When Pb substituting for Au in Au2S in Pn-3m (1 in 16) is calculated with DFT-PBEsol (remark: doubtful: the cells may differ in a second way, such as a distortion that only some of them made, so their differences needn't come from the stated change), the lattice constant a is 5.314 Å, the mean distance from the doped site to its 2 nearest neighbours is 2.857 Å and the change in volume per atom is -0.266 %.

We ran DFT-PBEsol on Co substituting for Mn in MnB2 in P6/mmm (1 in 8) and found that its lattice constant a is 2.987 Å, its lattice constant c is 2.866 Å, its mean distance from the doped site to its 12 nearest neighbours is 2.235 Å and its change in volume per atom is -0.538 %.

We ran DFT-PBEsol on La₄O₄SSe in P2/m and found that its lattice constant a is 6.984 Å, its lattice constant b is 4.030 Å, its lattice constant c is 6.985 Å, its density is 6.171 g/cm³, its mean distance to the nearest neighbour is 2.520 Å and its mean distance from S to its 6 nearest neighbours is 3.044 Å.

We ran DFT-PBEsol on aluminum on the silicon site (Al_Si) in ordered ZnSn₀.₅Si₀.₅O₃ in P2₁/c (1/4 substitution) and found that its lattice constant a is 5.071 Å, its lattice constant b is 5.145 Å, its lattice constant c is 8.994 Å, its mean distance from the doped site to its 6 nearest neighbours is 1.898 Å and its change in volume per atom is 1.137 %.

When orthorhombic CsPbBr3 in Pnma is calculated with DFT-PBEsol, the lattice constant a is 9.689 Å, the lattice constant b is 4.548 Å, the lattice constant c is 16.67 Å, the density is 5.243 g/cm³, the mean distance to the nearest neighbour is 3.087 Å and the shortest distance between two atoms is 2.859 Å. Experiment gives it a = 5.874 Å (perovskite, on the paper's own axes) and a density of 4.86 g/cm³ (orthorhombic).

When ThTe2I2 in C2/m is calculated with r2SCAN+D3(BJ), the lattice constant a is 7.687 Å, the lattice constant b is 14.43 Å and the lattice constant c is 7.791 Å. In experiments on it, a = 7.642, b = 14.336, c = 7.727 Å (diffraction, on the paper's own axes).

When dhcp aluminium is calculated with DFT-r2SCAN, the lattice constant a is 2.809 Å and the lattice constant c is 9.315 Å.

When aluminum on the cadmium site (Al_Cd) in Zn₂CdS₂Se in P3m1 (1/4 substitution) is calculated with DFT-PBEsol, the lattice constant a is 3.942 Å, the lattice constant c is 9.777 Å, the mean distance from the doped site to its 4 nearest neighbours is 2.370 Å and the change in volume per atom is -0.387 %.

We ran DFT-r2SCAN on Ge5SiN8 in Pm and found that its lattice constant a is 7.966 Å, its lattice constant b is 3.052 Å, its lattice constant c is 7.980 Å and its β of the conventional cell is 119.9 °.

When a freestanding sheet of ordered BiSbSe₁.₅Te₁.₅ is calculated with DFT-PBEsol, the lattice constant a is 4.164 Å, the lattice constant b is 7.220 Å and the height between the outermost atoms is 7.388 Å.

We ran DFT-PBE on intermetallic W₄Ni₃ in Fmm2 and found that its lattice constant a is 3.381 Å, its lattice constant b is 4.141 Å and its lattice constant c is 27.94 Å.

When As substituting for P (site 2 of 2) in Fe2P in P-62m (1 in 9) is calculated with DFT-PBE, the lattice constant a is 5.810 Å, the lattice constant c is 3.473 Å, the mean distance from the doped site to its 9 nearest neighbours is 2.381 Å and the change in volume per atom is 1.556 %.

When ordered Sc₀.₇₅Al₀.₂₅N in Pmmm (+0.75% biaxial strain in the (100) plane ({110} of the parent cubic lattice)) is calculated with DFT-PBEsol, the lattice constant a is 3.083 Å, the lattice constant b is 4.450 Å and the lattice constant c is 6.210 Å.

When boron on the carbon site (B_C) in alpha-tungsten monocarbide (-3% biaxial strain in the (0001) plane, 1/18 doping) is calculated with DFT-PBE, the lattice constant a is 2.836 Å, the lattice constant c is 2.890 Å, the mean distance from the doped site to its 6 nearest neighbours is 2.198 Å and the change in volume per atom is 0.305 %.

We ran DFT (LDA) on CdHgSSe in R3m and found that its lattice constant a is 4.187 Å, its lattice constant c is 20.47 Å, its density is 6.796 g/cm³, its mean distance to the nearest neighbour is 2.530 Å and its shortest distance between two atoms is 2.497 Å.

When Ge₂Bi₂S₅ in Cm is calculated with DFT-r2SCAN, the lattice constant a is 12.50 Å, the lattice constant b is 5.555 Å, the lattice constant c is 8.727 Å, the density is 5.251 g/cm³, the mean distance to the nearest neighbour is 2.510 Å and the β of the conventional cell is 131.0 °.